{"formula": "ordered Sn₀.₅Ge₀.₅", "sg": "F4̄3m, No. 216", "xc": "LDA", "remark": "doubtful: it includes the strain energy of another functional's geometry", "total energy with respect to the R3̄m structure [meV per atom]": -80.08}
{"formula": "NiPt", "sg": "P3m1", "case": "+1.6% biaxial strain in the (11-20) plane", "xc": "PBE", "near-Fermi-level density of states (DOS, window half-width ≈ 0.2 eV) [states/eV per atom]": 1.555, "spin polarization near the Fermi level [%]": -65.32, "maximum local spin moment [Bohr magnetons]": 0.837, "strain energy E_s [meV per atom]": 7.738, "half-trace of the in-plane stress tensor (compression negative) [GPa]": 5.718, "measured": "unstrained Ni0.5Pt0.5 (alloy, Fm-3m): ordered moment = 0.28 μB (for Ni, magnetic diffuse neutron scattering)"}
{"formula": "Ga3InP3Sb", "sg": "Pmm2", "xc": "LDA", "remark": "doubtful: the gap is so narrow that the bands may be crossed or inverted", "calculated direct band gap [eV]": 0.213}
{"formula": "Hf3Fe4Ge4", "sg": "Immm", "xc": "PBE", "a [Å]": 3.886, "unit cell dimension b [Å]": 6.667, "c-axis lattice parameter [Å]": 12.89}
{"formula": "NaNiO₂", "sg": "Cmcm, No. 63", "case": "collinear AFM, moments changing sign from one (010) plane to the next", "xc": "LDA", "magnetic moment [μ_B/atom]": 0.0}
{"formula": "NbCrSi", "sg": "P6̄2m, No. 189", "xc": "PET-OMat-S (machine-learned potential)", "formation energy from the elements [eV atom⁻¹]": -0.5}
{"formula": "Sb₂Se₃", "sg": "Pnma, No. 62", "case": "[010] axis strained uniaxially by +3%", "xc": "PBE+D3(BJ)", "a [Å]": 11.57, "unit cell dimension b [Å]": 4.107, "c-axis lattice parameter [Å]": 11.20, "mass density [g/cm3]": 5.997, "avg. NN distance r_NN [Å]": 2.697, "minimum first-shell coordination distance d_min of Se [Å]": 2.638, "measured": "Sb2Se3 (Pnma): a = 11.781, b = 3.977, c = 11.631 Å (powder X-ray diffraction, on the paper's own axes); unstrained Sb2Se3 (Pnma): density = 5.81 g/cm³ (300 K)"}
{"formula": "TaWCN", "sg": "Cm, No. 8", "xc": "PBEsol", "mass density [g/cm3]": 15.44, "avg. NN distance r_NN [Å]": 2.175, "a [Å]": 7.608, "unit cell dimension b [Å]": 2.918, "c-axis lattice parameter [Å]": 5.057, "interaxial angle β in the conventional cell [deg]": 131.5}
{"formula": "W2Se3Te", "sg": "P-3m1", "case": "P-3m1 order with 24% unlike pairs", "xc": "rev-vdW-DF2", "remark": "doubtful: it includes the strain energy of another functional's geometry", "formation energy from the elements [eV atom⁻¹]": -0.3}
{"formula": "Cu3Au-type TaIr₃", "case": "(001)-plane biaxial strain: +2.25%", "xc": "PBEsol", "remark": "without LO-TO splitting", "top zone-centre optical mode [cm^-1]": 171}
{"formula": "Pb2Si4CGe5", "sg": "P3m1", "case": "at 6 GPa", "xc": "r2SCAN+rVV10", "near-Fermi-level density of states (DOS, window half-width ≈ 0.4 eV) [states/eV per atom]": 0.335}
{"formula": "WMoO₅", "sg": "I4mm, No. 107", "xc": "PBE", "volume [Å^3/atom]": 18}
{"formula": "PbFeO₂", "sg": "P4/mmm, No. 123", "xc": "PBEsol", "remark": "doubtful", "formation energy from the elements [eV atom⁻¹]": -0.5}
{"formula": "ordered Si₀.₅Ge₀.₅", "sg": "C2/m, No. 12", "case": "(100)-plane biaxial strain: -1.5%", "xc": "PET-OMat-S (machine-learned potential)", "strain energy E_s [meV per atom]": 5.109, "half-trace of the in-plane stress tensor (compression negative) [GPa]": -2.536}
{"formula": "CaCO₃", "sg": "Pnma, No. 62", "case": "+2% strain along [001], no Poisson relaxation", "xc": "PBE", "conduction-band effective mass [m_0]": 1.40}
{"formula": "Ba₂TiSnO₆", "sg": "Fm3̄m, No. 225", "case": "(001)-plane biaxial strain: -1.2%", "xc": "PBEsol", "frequency of the lowest Γ-point optical mode (negative values denote imaginary frequencies) [cm^-1]": 108.6, "average high-frequency dielectric constant": 5.281, "long-wavelength refractive index n_∞ averaged over polarisation directions": 2.298, "optical birefringence (extraordinary minus ordinary)": -0.003}
{"formula": "GaP", "sg": "R-3m", "case": "at 8 GPa", "xc": "LDA", "remark": "without LO-TO splitting", "top zone-centre optical mode [cm^-1]": 507, "measured": "GaP (zinc blende, F-43m) at ambient pressure: highest zone-centre phonon = 367.3 cm⁻¹ (300 K, Raman scattering)"}
{"formula": "NbWO₄", "sg": "Cmmm, No. 65", "case": "[100] axis strained uniaxially by -0.8%", "xc": "PBEsol", "volume [Å^3/atom]": 11}
{"formula": "rocksalt LaP", "case": "(001)-plane biaxial strain: +1.2%", "xc": "r2SCAN", "strain energy E_s [meV per atom]": 4.314, "half-trace of the in-plane stress tensor (compression negative) [GPa]": 2.095}
{"formula": "SrCa2F6", "sg": "P-3m1", "xc": "SevenNet-l3i5 (machine-learned potential)", "bulk modulus B [GPa]": 76}
{"formula": "ordered Ga₀.₅Al₀.₅N", "sg": "Cm, No. 8", "case": "(100)-plane biaxial strain: -2.4%", "xc": "PBE", "reciprocal of the direction-averaged inverse hole effective mass [m_0]": 0.652, "strain energy E_s [meV per atom]": 17.96, "half-trace of the in-plane stress tensor (compression negative) [GPa]": -11.11}
{"formula": "La₂LuAlO₆", "sg": "R3̄, No. 148", "case": "(0001)-plane biaxial strain: -1.5%", "xc": "PET-OMat-S (machine-learned potential)", "volume [Å^3/atom]": 13}
{"formula": "Cs₂TlBiBr₆", "sg": "Fm3̄m, No. 225", "case": "(001)-plane biaxial strain: -2.4%", "xc": "revPBE", "reciprocal of the direction-averaged inverse hole effective mass [m_0]": 0.153}
{"formula": "Cs₃BrI₂", "sg": "P4/mmm, No. 123", "case": "(001)-plane biaxial strain: +1%", "xc": "LAK", "reciprocal of the direction-averaged inverse hole effective mass [m_0]": 1.143}
{"formula": "CsFeTe2", "sg": "C2/c", "xc": "PET-OMat-S (machine-learned potential)", "volume [Å^3/atom]": 39}
{"formula": "B2 CoGa", "sg": "Pm-3m", "xc": "PBE", "mass density [g/cm3]": 8.912, "avg. NN distance r_NN [Å]": 2.497, "a [Å]": 2.883, "mean bond length between the Co site and its 8 nearest neighbours [Å]": 2.497, "measured": "a = 2.88 Å (CsCl type)"}
{"formula": "HfWGeSiO8", "sg": "P-1", "case": "on the lattice of HfPbGeSiO8", "xc": "LDA", "near-Fermi-level density of states (DOS, window half-width ≈ 0.4 eV) [states/eV per atom]": 0.227}
{"formula": "Ga4P2AsSb", "sg": "Amm2", "case": "+1.5% uniaxial strain along [100]", "xc": "PBE", "strain energy E_s [meV per atom]": 1.633, "longitudinal stress in uniaxial tension (+) or compression (−) [GPa]": 1.477}
{"formula": "K₂PbSiTe₄", "sg": "C2/m, No. 12", "xc": "MACE-MPA-0 (machine-learned potential)", "volume [Å^3/atom]": 34}
{"formula": "InAlS₃", "sg": "Cm, No. 8", "xc": "PBE+D3(BJ)", "minimum first-shell coordination distance d_min of In [Å]": 2.463, "longest In bond length in the first coordination shell [Å]": 2.679}
{"formula": "CaZrO₂I₂", "sg": "P4mm, No. 99", "case": "at 1 GPa", "xc": "PBEsol", "conduction-band effective mass [m_0]": 0.74}
{"formula": "ordered Hf₀.₂₅Zr₀.₇₅S₂", "sg": "Pmm2, No. 25", "xc": "PBEsol", "conduction-band effective mass [m_0]": 0.24}